First-principles data

1. TiSn2C3 [P63mc]: PBEsol hole effective mass mh* harmonically averaged over directions 0.496 m_e, GH 67.06 GPa, VRH Young's modulus 174.3 GPa, C11 265.4 GPa, C12 108.2 GPa
2. AlCuNiTi [F4̄3m], biaxial ε∥ = +0.5%, (001) plane: r2SCAN+rVV10 atomic volume 12.8 A^3/atom
3. W3SSe5 [P3m1], on the lattice of Zr3SSe5: GFN1-xTB (tight binding) (remark: doubtful: it relaxed to a cell whose proportions differ from the given one's by over 8%) computed band gap 0.00 eV
4. AlO₂Tl [P6₃/mmc]: r²SCAN atomic volume 12.5 A^3/atom; vs expt.: AlO2Tl (R-3m): volume 14.90 Å³/atom (diffraction)
5. Ga₂NiV [P4/mmm]: LDA computed band gap 0.00 eV
6. C₃TaTi₂ [Immm]: r²SCAN atomic volume 10.5 A^3/atom
7. BiFr₂P₂ [Fmmm]: r²SCAN CBM effective mass 0.85 m_e
8. Bi₄Br₃ClSe₄ [Cm]: LDA atomic volume 29.2 A^3/atom